Computed values

With SevenNet-0+D3(BJ) (machine-learned potential), we obtain for Zn3HgSe2Te2 (P3m1) (+3% strain along the [11-20] axis, no transverse cell relaxation) (remark: without LO-TO splitting) a top optical phonon of 199 cm-1.
With DFT (PBEsol), we obtain for BeCu2Br4 (I-42m) (remark: without LO-TO splitting) a top optical phonon of 478 cm-1.
Calculations on Al3Cu4Rh (P3m1) with MACE-MPA-0 (machine-learned potential) (remark: without LO-TO splitting) yield a top optical phonon of 324 cm-1.
With PET-OMat-S (machine-learned potential), we obtain for AlNaSe2 (P-3m1) (remark: without LO-TO splitting) a top optical phonon of 374 cm-1.
With DFT (r2SCAN), we obtain for ZnSiPSb (Cc) ((001) in-plane biaxial strain of +0.75%) (remark: without LO-TO splitting) a top optical phonon of 454 cm-1.
Calculations on Mg2Si2Bi3Sb (C2) with DFT (r2SCAN) (remark: without LO-TO splitting) yield a top optical phonon of 317 cm-1.
Calculations on MoB (I41/amd) (+2.25% shear strain between [110] and [001]) with DFT (PBEsol) (remark: without LO-TO splitting) yield a top optical phonon of 677 cm-1.
With MACE-MPA-0 (machine-learned potential), we obtain for RuMgGe2O6 (C2/m) (using the MgRuPb2O6 cell parameters) (remark: without LO-TO splitting) a top optical phonon of 583 cm-1.
Calculations on Al2Ga3AsSb4 (R3m) (-0.8% [0001] uniaxial strain) with DFT (r2SCAN) (remark: without LO-TO splitting) yield a top optical phonon of 335 cm-1.
With DFT (r2SCAN), we obtain for SnCa2Se2S (Imm2) ((001) biaxial strain, ε∥ = +2.25%, ε⊥ = 0) (remark: without LO-TO splitting) a top optical phonon of 200 cm-1.
Calculations on AlBaF6 (Fm-3m) with HSEsol (remark: without LO-TO splitting) yield a top optical phonon of 592 cm-1.
Calculations on YInO3 (Pnma) with MACE-MPA-0 (machine-learned potential) (remark: without LO-TO splitting) yield a top optical phonon of 603 cm-1. When YInO3 (P63cm) is measured, the highest zone-centre phonon is 611 cm⁻¹ (powder, 295 K, Raman).
With DFT (PBEsol), we obtain for LuLaO3 (P3m1) (6 GPa) (remark: without LO-TO splitting) a top optical phonon of 534 cm-1.
With rVV10, we obtain for Bi2Sr3Se4Te2 (R-3m) (using the Sr3Bi2S4Te2 cell parameters) (remark: without LO-TO splitting) a top optical phonon of 201 cm-1.
With r²SCAN+D4, we obtain for BaLiOH (P4/nmm) (remark: without LO-TO splitting) a top optical phonon of 936 cm-1.
With DFT (PBEsol), we obtain for La2Ge2Se (R-3m) (remark: without LO-TO splitting) a top optical phonon of 200 cm-1.
Calculations on MoSi2-type AlCr2 (+2% [100] uniaxial strain) with BEEF-vdW (remark: without LO-TO splitting) yield a top optical phonon of 382 cm-1.
With DFT (r2SCAN), we obtain for scheelite-type VLuO4 (I4_1/a) (20 GPa) (remark: without LO-TO splitting) a top optical phonon of 898 cm-1. Experimentally, VLuO4 (I41/a) at ambient pressure has a highest zone-centre phonon of 830 cm⁻¹ (Raman).
With DFT (LDA), we obtain for AlIr2Si (Fm-3m) (remark: without LO-TO splitting) a top optical phonon of 336 cm-1.
With HISS, we obtain for TiVSi (P4/nmm) (remark: without LO-TO splitting) a top optical phonon of 426 cm-1.
Calculations on Cu4AuLa (F-43m) with DFT (PBEsol) (remark: without LO-TO splitting) yield a top optical phonon of 254 cm-1.
Calculations on AlPS2Se2 (C2) with DFT (r2SCAN) (remark: without LO-TO splitting) yield a top optical phonon of 532 cm-1.
Calculations on AlNbO4 (Cmmm) with DFT (PBEsol) (remark: without LO-TO splitting) yield a top optical phonon of 819 cm-1.
With hybrid DFT (HSE06), we obtain for Al4InP3As2 (I-4m2) (using the InGa4P3As2 cell parameters) (remark: without LO-TO splitting) a top optical phonon of 456 cm-1.